formula, symmetry, case, functional, remark, calculated energy gap [eV], measured
PbCuF4 (010), #12, 5.7 Å film, LDA+U, "doubtful: the cells may differ in a second way, such as a distortion that only some of them made, so their differences needn't come from the stated change", 1.99, -
Sr2Ag2In, #15, -, MS-B86bl, -, 0.00, -
CrAu8Ag2, #2, -, optPBE-vdW, not the ground state, 0.00, -
In5As4Sb, I-4, -, HSE06, -, 0.30, -
ordered Sr0.25Ca0.75Cu (11-20), #156, 4.2 Å film, HISS, -, 0.00, -
Ni2AlSiGe2, #1, -, HSE06, -, 0.00, -
Y3Te2S2 (001), #12, 7.2 Å film, PBEsol, -, 0.00, -
MgHgZn6S4Te4, Pm, -, HSE06, -, 0.69, -
MnPdO4, #12, -, HISS, not the ground state, 3.39, -
Ti2MoMn3, -, "slab model of the (110) surface, about 8 Å thick, with Co for the outermost Mn", HSE06, -, 0.00, -
β-TaNO, P21/c, "(110) surface, 10.5 Å film", HSE06, -, 2.92, bulk TaNO (P21/c): band gap = 2.5 eV
ordered GaSe0.5S0.5, #164, "nanosheet, 3 layers", r2SCAN+D3(BJ), -, 2.07, -
CdGa4Sb4Te, #8, -, HSE06, -, 0.64, "CdGa4Sb4Te (alloy, F-43m): band gap = 0.8 eV (300 K, handbook value)"
ordered Cs0.6Rb0.4I, -, "slab model of the (100) surface, about 8 Å thick ({211} on the underlying cubic axes), with Tl for the outermost Cs", PBEsol, -, 2.08, -
Y2IrNi (010), #11, 8.1 Å film, HISS+SOC, -, 0.00, -
Si6CSn2Ge3, C2, -, HISS, -, 0.70, -
Li2BaGeO4 (100), #121, 10.8 Å film, HSE06, -, 4.54, -
WIr2Al, -, "(110) film, about 10 Å thick", HSE06, -, 0.00, -
Cs2In2As2O (010), #12, 10.8 Å film, HSEsol, -, 1.42, -
PdAu2Sn6, #12, -, HSE12s, -, 0.00, -
MoSSe, #51, "nanosheet, 2 layers", PBEsol+DMFT, -, 1.27, "MoSSe (P3m1): optical gap = 1.68 eV (film, 1 layer, photoluminescence)"
Sr4O3F2 (001), #12, 15.3 Å film, HSE06, -, 4.51, -
KClF6 (11-20), #148, 7.5 Å film, PBEsol, -, 3.20, -
AgAu2Sn, #36, -, SG4, -, 0.00, -